Calculated properties

formula & symmetry & case & experimental value & theory & remark & result \\
\hline
C10H8N2 & P21/c & at 4.5 GPa & C10H8N2 (P21/c) at ambient pressure: volume 10.67 Å³/atom (100 K, diffraction) & rVV10 & - & volume 8 Å^3/atom \\
Mn$_{5}$Au & P$\bar{6}$2m, no. 189 & - & - & optB88-vdW & doubtful & volume 15 Å^3/atom \\
SrLa$_{2}$Se$_{2}$F$_{4}$ & I4/mmm, no. 139 & cell parameters taken from SrLa$_{2}$S$_{2}$F$_{4}$ & - & HSEsol & - & theoretical bandgap 2.0 eV \\
wurtzite indium phosphide & - & shear strain of +2.25% between the [0001] and [1$\bar{1}$00] directions & InP (P63mc): band gap 1.42 eV (nanostructure, 300 K, photoluminescence) & OFR2 & - & theoretical bandgap 0.8 eV \\